When Na2TlIn (F-43m) is calculated with DFT-PBE, the cell parameter a is 7.571 angstrom, the ρ is 5.589 g/cm^3 and the mean nearest-neighbour (NN) spacing is 3.278 angstrom. When Mo12Pt2AgAl intermetallic (P2/m, No. 10) is calculated with EAM (force field) (remark: without LO-TO splitting), the top zone-centre optical mode is 332 cm^-1. We ran PBE0@PBE on Mg$_{6}$O$_{12}$SeTe (#148) and found that its calculated bandgap energy is 5.4 eV. When HfO$_{4}$Si (#65) (+2.4% (001) biaxial strain) is calculated with DFT (LDA), the calculated smallest direct gap is 1.542 eV. When BiO$_{3}$Sb (#148) is calculated with DFT-r2SCAN, the cell volume per atom is 16 A^3/atom. We ran vdW-DF-cx on Ge$_{4}$SSe$_{3}$ (#6) (+0.5% (001) biaxial strain) and found that its calculated smallest direct gap is 1.025 eV. When tetragonal CeRu2Si2 (I4/mmm, tetragonal) (-1% isotropic strain within the (100) plane) is calculated with DFT-PBE, the net magnetization is 0.0 μB/atom. When O$_{6}$SnSrY$_{2}$ (#155) is calculated with HSE06@PBE, the calculated bandgap energy is 2.8 eV. When As$_{4}$In$_{5}$P (#119) (+3% strain applied along the [110] axis) is calculated with GFN1-xTB (tight binding), the cell volume per atom is 28 A^3/atom. We ran WC on CsCu2Br3 (Cmcm) and found that its frequency of the lowest Γ-point optical mode (negative values denote imaginary frequencies) is 18.22 cm^-1. We ran rVV10 on tetragonal O$_{3}$RuSr (#140) (-3% (001) biaxial strain) and found that its density of electronic states g(E) within roughly 0.2 eV on either side of the Fermi level is 0.462 states/eV per atom, its spin polarization around the Fermi energy is -16.67 % and its max. atomic spin moment m$_{s}$ is 1.257 μB. In the lab, O3RuSr (Pnma) shows an ordered moment of 1.4 μB (for Ru, at a low temperature, by neutron diffraction, on a powder). When Mn3SnN (Pm-3m) (on the lattice of Mn3GaN) is calculated with revPBE, the density of electronic states g(E) within roughly 0.2 eV on either side of the Fermi level is 0.762 states/eV per atom, the spin polarization around the Fermi energy is -39.27 % and the max. atomic spin moment m$_{s}$ is 0.712 μB. When unstrained Mn3SnN (T1 tetragonal (c/a > 1)) is measured, the ordered moment is 3.5 μB (for Mn, Mn(III) site, approximate, preliminary data, neutron diffraction). We ran PBE+U on TmEuNi8B2 (P6/mmm) and found that its cell volume per atom is 13 A^3/atom. When MgN$_{2}$Si (#156) is calculated with mBJ, the conduction-band effective mass is 0.33 m_0. When Ba$_{2}$O$_{9}$SrTi$_{3}$ (#65) is calculated with MACE-MPA-0 (machine-learned potential) (remark: without LO-TO splitting), the top zone-centre optical mode is 733 cm^-1. We ran DFT-PBEsol on eta-CFe$_{2}$ (ferromagnetic configuration) and found that its formation energy from the elements is 0.0 eV/atom. In the lab, CFe2 (phase not stated) shows a formation enthalpy of 20.6 kJ/mol (298 K). When O$_{5}$WZr (#31) (+3.6% (010) biaxial strain) is calculated with DFT-PBEsol (remark: doubtful: the cell's symmetry or starting geometry may have kept it from a lower structure), the lattice parameter b is 3.810 angstrom, the ρ is 5.610 g/cm^3, the mean nearest-neighbour (NN) spacing is 1.923 angstrom, the distance from oxygen to the closest atom in its first coordination shell is 1.768 angstrom, the longest O–neighbour distance in the first coordination sphere is 2.105 angstrom and the out-of-plane strain normal to (010) is -2.468 %. We ran DFT-PBE on ilmenite AgSbO3 (R-3) and found that its cell parameter a is 5.434 angstrom, its c is 16.98 angstrom, its ρ is 6.371 g/cm^3 and its mean nearest-neighbour (NN) spacing is 2.104 angstrom. Experiment gives AgSbO3 (R-3) a = 5.327 Å (powder, X-ray diffraction). We ran PBE+U on Ag$_{2}$Mn$_{3}$O$_{10}$Y$_{2}$ (#139) and found that its max. atomic spin moment m$_{s}$ is 3.180 μB. We ran SevenNet-l3i5 (machine-learned potential) on WC-type NNb ((11-20) in-plane biaxial strain of +1.5%, no out-of-plane cell relaxation) and found that its strain energy per atom is 12.95 meV/atom and its mean in-plane stress (negative in compression) is 12.06 GPa. When beta-quartz O$_{2}$Si (+1.5% (10-10) biaxial strain) is calculated with GLLB-SC, the conduction-band effective mass is 0.56 m_0. As measured, O2Si (amorphous) has an electron mass of 0.5 m_e (film, tunnelling effective mass, thermally grown thin oxide, Fowler-Nordheim tunnelling). When Co$_{2}$MnNi$_{2}$Pt$_{3}$ (#99) is calculated with WC, the net magnetization is 0.8 μB/atom. We ran DFT-PBEsol on NaCl-type TeZn and found that its density of electronic states g(E) within roughly 0.2 eV on either side of the Fermi level is 0.494 states/eV per atom and its average electron speed at the Fermi level is 6.614 10⁵ m/s. We ran LDA+SOC on Br$_{4}$InNa (#156) and found that its formation energy from the elements is -1.1 eV/atom. When Ga$_{2}$NP (#115) is calculated with MACE-MPA-0 (machine-learned potential), the cell volume per atom is 16 A^3/atom. We ran DFT-PBE on AlInPSb (#25) ((001) in-plane biaxial strain of +2%, no out-of-plane cell relaxation) and found that its strain energy per atom is 7.601 meV/atom and its mean in-plane stress (negative in compression) is 2.289 GPa. We ran PET-OMat-S (machine-learned potential) on YSc2InN4 (I-4m2) and found that its bulk elastic modulus is 166 GPa. When Co2PtPd3Ni6 (Pmm2) is calculated with AM05, the density of electronic states g(E) within roughly 0.4 eV on either side of the Fermi level is 1.463 states/eV per atom, the spin polarization around the Fermi energy is -66.61 % and the max. atomic spin moment m$_{s}$ is 1.939 μB. When t-HfO$_{2}$ is calculated with DFT-PBEsol, the calculated bandgap energy is 4.6 eV. Measurements on HfO2 (phase not stated) find a band gap of 5.8 eV. We ran CHGNet 0.3.0 (machine-learned potential) on maricite MnNaO$_{4}$P (#62) (remark: not the ground state) and found that its cell volume per atom is 12 A^3/atom. In experiments on it, the volume is 11.46 Å³/atom (diffraction). We ran DFT-PBEsol on FeMn$_{3}$P$_{4}$ (#6) and found that its net magnetization is 0.6 μB/atom. When Mg3ZnSi2O8 (R-3m) is calculated with rigid-ion Morse (force field) (remark: without LO-TO splitting), the top zone-centre optical mode is 883 cm^-1.